{"compound": "cubic NbAuZn", "space_group": "F-43m", "method": "DFT-HSE06", "calculated least direct gap [eV]": 0.17, "density [g/cm³]": 10.47}
{"compound": "rhombohedral BaHgO2", "space_group": "R-3m", "method": "DFT-HSE06", "calculated least direct gap [eV]": 4.03, "calculated band gap with spin-orbit coupling [eV]": 3.96, "density [g/cm³]": 6.42, "energy above competing phases [meV/atom]": -226}
{"compound": "rhombohedral Cs2BrClF2", "space_group": "R-3m", "method": "DFT-HSE06", "calculated least direct gap [eV]": 4.73}
{"compound": "tetragonal RbBaP", "space_group": "P4/nmm", "method": "r2SCAN+rVV10", "calculated least direct gap [eV]": 1.23}
{"compound": "hexagonal NaMgAs", "space_group": "P63mc", "method": "DFT-HSE06", "calculated least direct gap [eV]": 1.40}
{"compound": "monoclinic ClO2F7", "space_group": "C2", "method": "DFT-HSE06", "calculated least direct gap [eV]": 5.37}
{"compound": "Cu2AuVSe4", "space_group": "P-42m", "method": "DFT-HSE06", "calculated least direct gap [eV]": 1.76}
{"compound": "monoclinic Hg2Zn2(SO4)3", "space_group": "C2/c", "method": "DFT-r2SCAN", "calculated least direct gap [eV]": 3.29}
{"compound": "monoclinic SrZnSn2O6", "space_group": "C2/m", "method": "DFT-HSE06", "calculated least direct gap [eV]": 4.18, "density [g/cm³]": 5.36}
{"compound": "orthorhombic RaBaNi2O6", "space_group": "Pmmn", "method": "r2SCAN+U", "calculated least direct gap [eV]": 1.95}
{"compound": "tetragonal Na2BeSiO4", "space_group": "I-4", "method": "DFT-HSE06", "calculated least direct gap [eV]": 6.85, "density [g/cm³]": 2.89}
{"compound": "orthorhombic K2Sn2O3", "space_group": "Pmmn", "method": "DFT-HSE06", "calculated least direct gap [eV]": 1.85}
{"compound": "LaBi2O4Cl", "space_group": "P4/mmm", "method": "DFT-HSE06", "calculated least direct gap [eV]": 2.70, "observed": "LaBi2O4Cl (P21/c): band gap = 2.79 eV (powder, optical absorption edge)"}
{"compound": "tetragonal SrAuTeF", "space_group": "P4/nmm", "method": "DFT-HSE06", "calculated least direct gap [eV]": 1.52}
{"compound": "hexagonal strontia", "space_group": "P-6m2", "method": "DFT-HSE06", "calculated least direct gap [eV]": 4.33, "observed": "SrO (NaCl type, Fm-3m): smallest direct gap = 5.79 eV (single crystal, 2 K, direct gap at X point)"}
{"compound": "NaLiBr2", "space_group": "Pmc21", "method": "DFT-HSE06", "calculated least direct gap [eV]": 5.59}
{"compound": "CdZnSe2", "space_group": "R3m", "method": "DFT-HSE06", "calculated least direct gap [eV]": 1.73, "observed": "CdZnSe2 (alloy, F-43m): band gap = 2.1 eV (experimental value quoted from Adachi's 2009 compilation)"}
{"compound": "monoclinic NaSb(PO4)2", "space_group": "C2/m", "method": "DFT-HSE06", "calculated least direct gap [eV]": 4.77}
{"compound": "tetragonal zircon BiVO4", "space_group": "I41/amd", "method": "DFT-HSE06", "calculated least direct gap [eV]": 3.74, "calculated band gap with spin-orbit coupling [eV]": 3.47}
{"compound": "orthorhombic CdGaPS", "space_group": "Pmn21", "method": "DFT-HSE06", "calculated least direct gap [eV]": 1.95, "density [g/cm³]": 4.48, "energy above competing phases [meV/atom]": 30}
{"compound": "triclinic SrSiHF7", "space_group": "P1", "method": "DFT-HSE06", "calculated least direct gap [eV]": 9.38}
{"compound": "tetragonal Bi2OS2", "space_group": "P4/nmm", "method": "DFT-HSE06", "calculated least direct gap [eV]": 1.30, "observed": "band gap = 0.99 eV (tetragonal layered, CeOBiS2 type, powder, diffuse reflectance)"}
{"compound": "tetragonal Li3Sr3H7F2", "space_group": "P4/mmm", "method": "DFT-r2SCAN", "calculated least direct gap [eV]": 3.05}
{"compound": "Li2Ti6O13", "space_group": "C2/m", "method": "DFT-HSE06", "calculated least direct gap [eV]": 4.65, "observed": "band gap = 3.52 eV (powder)"}
{"compound": "hexagonal ordered K0.5Na0.5Te", "space_group": "P63/mmc", "method": "DFT-HSE06", "calculated least direct gap [eV]": 1.11}
{"compound": "NaScO2", "space_group": "Cmme", "method": "DFT-HSE06", "calculated least direct gap [eV]": 5.51}
{"compound": "cubic zinc thioaluminate", "space_group": "Fd-3m", "method": "DFT-HSE06", "calculated least direct gap [eV]": 3.46}
{"compound": "K3HTe", "space_group": "Pm-3m", "method": "DFT-HSE06", "calculated least direct gap [eV]": 4.11}
{"compound": "monoclinic HgCd3P2I2", "space_group": "P21", "method": "DFT-r2SCAN", "calculated least direct gap [eV]": 1.93}
{"compound": "orthorhombic KSbCl4", "space_group": "Ama2", "method": "DFT-HSE06", "calculated least direct gap [eV]": 4.31}
{"compound": "LiCoF4", "space_group": "Cmmm", "system": "no spin", "method": "r2SCAN+U", "calculated least direct gap [eV]": 3.10}
{"compound": "triclinic Cd2B5O9At·H2O", "space_group": "P1", "method": "DFT-HSE06", "calculated least direct gap [eV]": 3.66}